DFT results

We ran DFT (r2SCAN) on ZrNbGaC in P-6m2, hexagonal and found that its ρ is 7.09 g/cm3, its E_compound − E_competing phases is 33 meV/atom, its cohesion energy is 6.36 eV atom⁻¹ and its Fermi-level density of states is 0.33 per eV per atom.
When fresnoite (Ba2TiSi2O8) is calculated with DFT (PBEsol), the shear modulus is 33 GPa and the elastic modulus (E) is 88 GPa. Measurements on Ba2TiSi2O8 (P4bm) find a shear modulus of 43.3 GPa (fresnoite, 298 K, isotropic average).
We ran r2SCAN+rVV10 on Zr4RhAs in I422, tetragonal and found that its E_form is -0.81 eV atom⁻¹.
When KSrNbO4 in P4/nmm, tetragonal is calculated with DFT (r2SCAN), the ρ is 4.50 g/cm3, the E_compound − E_competing phases is 2 meV/atom and the cohesion energy is 5.82 eV atom⁻¹.
When Cu5Al4Si in C2/m is calculated with r2SCAN, for the best-conducting or the mean polarisation, the energy of the lowest-lying plasmon mode for the most conducting or the mean polarization is 16.49 eV.
We ran B3LYP on CuCl in F-43m, cubic and found that its computed band gap is 2.57 eV. When CuCl (F-43m) is measured, the band gap is 3.4 eV.
When KAcS2 in Fd-3m, cubic is calculated with r2SCAN+rVV10, the E_form is -2.19 eV atom⁻¹.
We ran DFT (r2SCAN) on CaCdO2 in I41/amd, tetragonal and found that its E_form is -2.25 eV atom⁻¹.